Benchmark for Ni2AuSn4 (R-3m)

Lattice constant a
- calculated, r2SCAN: 4.24 Å
- lab: 4.226 Å (diffraction)